Simulation summary

compound & symmetry & case & theory & result & experiment \\
\hline
In$_3$GaSe$_4$ & P3m1 & substitutional Sb on the Se site ($\mathrm{Sb_{Se}}$) (site 4 of 4), under -2% of biaxial strain in the (0001) plane, 25% Sb & PBE+D3(BJ) & lattice constant a 3.883 Å; lattice constant c 17.25 Å; mean distance from the doped site to its 3 nearest neighbours 2.908 Å; change in volume per atom 3.106 % & - \\
Al$_2$CS & R3m & - & DFT-PBEsol & lattice constant a 3.437 Å; lattice constant c 18.04 Å & - \\
Cu2InAlO4 & P2/m & As substituting for O (next to 2 Al, 1 Cu and 1 In), 6.25% As & DFT (LDA) & lattice constant a 5.395 Å; lattice constant b 3.066 Å; lattice constant c 6.100 Å; mean distance from the doped site to its 4 nearest neighbours 2.488 Å; change in volume per atom 2.805 % & - \\
rock-salt RbH & Fm-3m & - & DFT-PBEsol & lattice constant a 5.907 Å; density 2.787 g/cm³; mean distance to the nearest neighbour 2.953 Å; shortest distance between two atoms 2.953 Å & a = 6.037 Å (X-ray diffraction), density = 2.595 g/cm³ (X-ray density) \\
B1 LiH & - & substitutional Mg on the Li site ($\mathrm{Mg_{Li}}$), 1 in 27 & DFT-PBEsol & lattice constant a 4.006 Å; mean distance from the doped site to its 6 nearest neighbours 1.970 Å; change in volume per atom 1.643 % & - \\
Ga4PAs3 & R3m & Si substituting for Ga (site 1 of 4), under -0.5% of biaxial strain in the (0001) plane ({111} on the underlying cubic axes), 1 in 16 & DFT-PBE & lattice constant a 4.001 Å; lattice constant c 39.47 Å; mean distance from the doped site to its 4 nearest neighbours 2.375 Å; change in volume per atom 0.073 % & - \\
Zr2InC MAX phase & P63/mmc & Zn substituting for In, 12.5% Zn & DFT-PBEsol & lattice constant a 3.324 Å; lattice constant c 14.89 Å; mean distance from the doped site to its 12 nearest neighbours 3.219 Å; change in volume per atom -0.672 % & - \\
Si$_6$C$_5$Ge & Cm & substitutional Sb on the Si site ($\mathrm{Sb_{Si}}$) (site 5 of 6), 16.7% Sb & DFT-PBEsol & lattice constant a 17.72 Å; lattice constant b 3.172 Å; lattice constant c 5.458 Å; mean distance from the doped site to its 4 nearest neighbours 2.305 Å; change in volume per atom 9.019 % & - \\
InAlN2 & Pmc21 & Ge substituting for In, under +0.8% of biaxial strain in the (001) plane (on the ordered crystal's own axes), 1 in 8 & DFT-PBE & lattice constant a 3.348 Å; lattice constant b 5.863 Å; lattice constant c 5.369 Å; mean distance from the doped site to its 4 nearest neighbours 1.953 Å; change in volume per atom -0.541 % & - \\
Sn$_2$GeSi$_5$ & Amm2 & - & DFT-r2SCAN & lattice constant a 4.046 Å; lattice constant b 8.140 Å; lattice constant c 11.53 Å & - \\
HgZn$_3$S$_2$Te$_2$ & Cm & - & DFT-PBEsol & lattice constant a 13.80 Å; lattice constant b 4.107 Å; lattice constant c 7.151 Å; β of the conventional cell 99.78 ° & - \\
tetragonal YC2 & I4/mmm & - & DFT-r2SCAN & lattice constant a 3.677 Å; lattice constant c 6.182 Å & a = 3.661, c = 6.173 Å \\
Bi$_2$Pd & I4/mmm & - & r2SCAN+D3(BJ) & lattice constant a 3.363 Å; lattice constant c 12.99 Å & a = 3.37, c = 12.96 Å (powder X-ray diffraction) \\
SiGe$_2$N$_4$ & P2$_1$/m & substitutional Ga on the Si site ($\mathrm{Ga_{Si}}$), 1 in 4 & DFT-PBE & lattice constant a 8.019 Å; lattice constant b 3.067 Å; lattice constant c 8.049 Å; mean distance from the doped site to its 4 nearest neighbours 1.902 Å; change in volume per atom 2.435 % & - \\
LiBi & P4/mmm & substitutional Zn on the Li site ($\mathrm{Zn_{Li}}$), 25% Zn & DFT-r2SCAN & lattice constant a 3.379 Å; mean distance from the doped site to its 12 nearest neighbours 3.236 Å & - \\
Ti$_2$TaN$_3$ & P-3m1 & - & DFT-PBEsol & lattice constant a 3.016 Å; lattice constant c 14.82 Å & - \\
Zr$_2$Ti$_2$Si$_3$Ge & P1 & substitutional Ga on the Si site ($\mathrm{Ga_{Si}}$) (site 2 of 3), 1 in 12 & DFT-PBEsol & lattice constant a 3.686 Å; lattice constant b 5.176 Å; lattice constant c 7.285 Å; mean distance from the doped site to its 9 nearest neighbours 2.712 Å; change in volume per atom 0.510 % & - \\
Al$_4$SbP$_3$ & P-43m & substitutional Sn on the Sb site ($\mathrm{Sn_{Sb}}$), 1 in 4 & DFT-PBEsol & lattice constant a 5.644 Å; mean distance from the doped site to its 4 nearest neighbours 2.566 Å; change in volume per atom 0.119 % & - \\
InGaPAs & R3m & under -0.75% of biaxial strain in the (0001) plane (on the ordered crystal's own axes) & DFT-PBE & lattice constant a 4.110 Å; lattice constant c 20.37 Å & - \\
SnO & Pmn2$_1$ & substitutional F on the O site ($\mathrm{F_{O}}$), 1 in 16 & PBE+D3(BJ) & lattice constant a 3.316 Å; lattice constant b 5.631 Å; lattice constant c 4.001 Å; mean distance from the doped site to its 3 nearest neighbours 2.370 Å; change in volume per atom -0.167 % & - \\
Ga$_2$AlN$_3$ & P6$_3$mc & substitutional Si on the Ga site ($\mathrm{Si_{Ga}}$) (site 1 of 2), 1 in 12 & DFT-PBE & lattice constant a 3.187 Å; lattice constant c 15.53 Å; mean distance from the doped site to its 4 nearest neighbours 1.790 Å; change in volume per atom -0.025 % & - \\
Cu$_5$AuSn$_2$ & Amm2 & substitutional Pb on the Sn site ($\mathrm{Pb_{Sn}}$) (site 2 of 2), 25% Pb & DFT-r2SCAN & lattice constant a 4.270 Å; lattice constant b 5.811 Å; lattice constant c 9.919 Å; mean distance from the doped site to its 12 nearest neighbours 2.905 Å; change in volume per atom 2.462 % & - \\
IrAg & P-6m2 & - & DFT-PBE & lattice constant a 2.751 Å; lattice constant c 4.857 Å; density 15.65 g/cm³; mean distance to the nearest neighbour 2.751 Å; mean distance from Ir to its 12 nearest neighbours 2.827 Å & - \\
MnFe2Co4Ni5 & Pmmm & Cu substituting for Co (next to 4 Fe and 8 Ni), 12.5% Cu & DFT-PBEsol & lattice constant a 3.475 Å; lattice constant b 3.515 Å; lattice constant c 10.42 Å; mean distance from the doped site to its 12 nearest neighbours 2.479 Å; change in volume per atom 0.363 % & - \\